| formula | space group | system | theory | atomic volume [Å³/atom] | lab value |
|---|---|---|---|---|---|
| yttrium scandium bismuth telluride (Y₂Sc₂BiTe₃) | Cmmm, orthorhombic | - | DFT-HSE06 | 28 | - |
| intermetallic Y₂Ir₆Al | C2/m, monoclinic | - | DFT-r2SCAN | 17 | - |
| Ga₄NP₃ | P3m1, trigonal | under 6 GPa | DFT-r2SCAN | 17 | - |
| intermetallic TaCo₄ | I4/m, tetragonal | - | DFT-r2SCAN | 12 | - |
| A-La₂O₃ | - | ε_[112̄0] = +1%, uniaxial | PET-OMat-S (machine-learned potential) | 17 | unstrained La2O3 (Ia-3): volume 18.62 Å³/atom (diffraction) |
| MoSeTe | C2/m, monoclinic | - | optB88-vdW | 24 | - |
| LaTi2FeN | P4/mmm | at 3 GPa | DFT-PBEsol | 16 | - |
| intermetallic RuCuAl₄ | C2/m, monoclinic | - | DFT-HSE06 | 14 | - |
| gold boride (Au₂B) | Pnnm, orthorhombic | under 4 GPa | DFT-PBEsol | 15 | - |
| cadmium mercury zinc telluride (CdHgZn₂Te₄) | Aem2, orthorhombic | Cm site ordering, fraction of unlike pairs = 62% | Stillinger-Weber (force field) | 31 | - |
| palladium tantalum oxide (PdTa₂O₆) | P4₂/mnm, tetragonal | - | vdW-DF3-opt1 | 12 | - |
| intermetallic In₇Pb₅ | Pmm2, orthorhombic | under biaxial strain of +0.75% in the (001) plane | r2SCAN+SOC | 29 | - |